rock-salt SrSe: calculated and measured properties

### Density
| source | value | notes |
|---|---|---|
| r2SCAN+rVV10 | 4.55 g/cm³ | calculated |
| DFT-r2SCAN | 4.473 g/cm³ | calculated |
| DFT-PBE | 4.423 g/cm³ | calculated |
| optB86b-vdW | 4.56 g/cm³ | calculated |
| DFT-PBEsol | 4.634 g/cm³ | calculated |
| DFT-HSE06 | 4.48 g/cm³ | calculated |
| HSEsol | 4.63 g/cm³ | calculated |
| measured | 4.54 g/cm³ | - |
| measured | 4.53 g/cm³ | NaCl type, calculated (X-ray) density |

### Electronic dielectric constant
| source | value | notes |
|---|---|---|
| DFT-r2SCAN | 4.69 | calculated |
| revPBE | 5.02 | calculated |
| DFT-HSE06 | 4.64 | calculated |
| r2SCAN and r2SCAN+rVV10 | 4.72 | calculated |
| DFT-PBEsol | 5.409 | calculated |
| HSE06+D3 | 4.75 | calculated |
| r2SCAN+rVV10 | 4.73 | calculated |
| PBE0 | 4.61 | calculated |
| r2SCAN0 | 4.38 | calculated |
| DFT (LDA) | 5.553 | calculated |
| DFT-PBE | 5.183 | calculated |
| RPBE | 4.98 | calculated |
| HSE06, on the structure from r2SCAN | 4.64 | calculated |
| r2SCAN, on the r2SCAN+rVV10 structure | 4.72 | calculated |
| measured | 4.9 | rock-salt |
| measured | 4.8 | rock-salt |

### Formation energy
| source | value | notes |
|---|---|---|
| r2SCAN+D3 | -2.409 eV/atom | calculated |
| OFR2 | -2.184 eV/atom | calculated |
| vdW-DF3-opt2 | -2.14 eV/atom | calculated |
| DFT-r2SCAN | -2.376 eV/atom | calculated |
| r2SCAN+D3(BJ) | -2.409 eV/atom | calculated |
| DFT-HSE06 | -2.264 eV/atom | calculated |
| rev-vdW-DF2 | -2.141 eV/atom | calculated |
| DFT (LDA) | -2.125 eV/atom | calculated |
| revPBE | -2.017 eV/atom | calculated |
| optB86b-vdW | -2.153 eV/atom | calculated |
| DFT-PBE | -2.069 eV/atom | calculated |
| DFT-PBEsol | -2.071 eV/atom | calculated |
| PET-MAD-S 1.6 (machine-learned potential) | -2.397 eV/atom | calculated |
| PBE0 | -2.291 eV/atom | calculated |
| measured | -385.8 kJ/mol, or -1.999 eV/atom | formation enthalpy, 298 K |
| measured | -406 kJ/mol, or -2.104 eV/atom | formation enthalpy, 298.15 K |

### Static dielectric constant
| source | value | notes |
|---|---|---|
| DFT-HSE06 | 10.7 | calculated |
| HSEsol | 10.3 | calculated |
| BLYP | 12.6 | calculated |
| DFT-PBE | 11.9 | calculated |
| DFT-r2SCAN | 10.43 | calculated |
| r2SCAN and r2SCAN+rVV10 | 10.2 | calculated |
| DFT-PBEsol | 11.46 | calculated |
| r2SCAN+rVV10 | 10.2 | calculated |
| HSE06+D3 | 9.77 | calculated |
| DFT (LDA) | 11.28 | calculated |
| revPBE | 12.5 | calculated |
| r2SCAN+D3 | 10.2 | calculated |
| PBE0 | 10.6 | calculated |
| B3LYP | 11.3 | calculated |
| measured | 8.5 | - |

### Lattice constant a
| source | value | notes |
|---|---|---|
| AM05 | 6.228 Å | calculated |
| HSE06+D3 | 6.161 Å | calculated |
| DFT-HSE06 | 6.272 Å | calculated |
| HSEsol | 6.204 Å | calculated |
| DFT (LDA) | 6.123 Å | calculated |
| r2SCAN0 | 6.259 Å | calculated |
| revPBE | 6.362 Å | calculated |
| PBE0 | 6.268 Å | calculated |
| DFT-r2SCAN | 6.277 Å | calculated |
| optB86b-vdW | 6.239 Å | calculated |
| rev-vdW-DF2 | 6.244 Å | calculated |
| DFT-PBE | 6.301 Å | calculated |
| r2SCANh | 6.268 Å | calculated |
| DFT-PBEsol | 6.204 Å | calculated |
| measured | 6.24 Å | NaCl type |
| measured | 6.246 Å | rock salt |
| measured | 6.23 Å | cF8 |
| measured | 6.243 Å | NaCl type, 298 K |

### Melting point
| source | value | notes |
|---|---|---|
| DFT-r2SCAN | 2468 K | calculated |
| DFT-PBEsol | 2337 K | calculated |
| measured | 1873 K | phase diagram |